First-principles data

compound; space group; system; experimental value; theory; remark; result
ordered W0.5Mo0.5Se2; Pmmn, no. 59; +1% uniaxial strain along [010], other dimensions held; W0.5Mo0.5Se2 (monolayer, P63/mmc): optical gap 1.57 eV (monolayer, 300 K, photoluminescence); HSE06+D3(BJ)-ATM; -; computed VBM–CBM gap 1.33 eV
WReO6; Pmma, no. 51; +1% uniaxial strain along [100]; -; DFT (PBEsol); -; "maximum distance from W to its first-shell neighbors 1.916 Å; mean lateral strain ε_lat -0.345 %"
CsCu2Br3; Cmcm, no. 63; -; volume 29.52 Å³/atom (diffraction); WC; -; average volume per atom 27.7 Å3/atom
Ti3NbSi4; Pmmm, no. 47; -; -; r2SCAN meta-GGA; -; DOS near EF (about ±0.2 eV) 0.545 states/eV per atom
ZrWS4; Pc, no. 7; -; -; DFT (PBE); -; DOS near EF (about ±0.4 eV) 0.442 states/eV per atom
GaNbSe4; P2/m, no. 10; -0.8% biaxial strain in the (100) plane; -; PBE+D3(BJ); -; average volume per atom 21.9 Å3/atom
Ge6SiO8; P63mc; -; -; MACE-MPA-0 (machine-learned potential); -; formation energy from the elements -1.63 eV atom⁻¹
ScTaPd2Ge2; R3m, no. 160; -; -; DFT (PBE); -; formation energy from the elements -0.57 eV atom⁻¹
NbAlN; P31m, no. 157; -; -; DFT (PBE); -; "mass per unit volume 5.956 g/cm³; average nearest-neighbor distance 2.067 Å; unit-cell parameter a 5.199 Å; c 4.783 Å; mean distance between the niobium site and the 3 closest atoms 2.202 Å"
PtBi4; P4/nbm, no. 125; -; -; DFT (PBEsol); -; DOS at the Fermi level 0.446 states/eV per atom
CdCl2-type NiCl2; R-3m, no. 166; -; formation enthalpy -305.5 kJ/mol (CdCl2 type); DFT-LDA; -; formation energy from the elements -0.79 eV atom⁻¹
GaB2N3; Imm2, no. 44; -; -; DFT (PBEsol); doubtful; directional harmonic mean hole mass ⟨1/mh*⟩⁻¹ 0.702 mₑ
ordered In0.75Ga0.25P; P-43m, no. 215; -; -; DFT (PBE); -; "mass per unit volume 4.477 g/cm³; average nearest-neighbor distance 2.477 Å; unit-cell parameter a 5.844 Å; mean distance between the phosphorus site and the 4 closest atoms 2.532 Å"
NaSbF6; Fm-3m; +0.8% uniaxial strain along [110]; -; RPBE; -; electron band mass 0.97 mₑ
NbMoS2Se2; R3m, no. 160; -; -; GFN1-xTB (tight binding); -; computed VBM–CBM gap 0.00 eV
In2Al2AsSb3; Pmm2, no. 25; +0.8% biaxial strain in the (100) plane; -; DFT (PBEsol); -; min. optical phonon freq. at Γ (imag. as negative) 37.15 cm^-1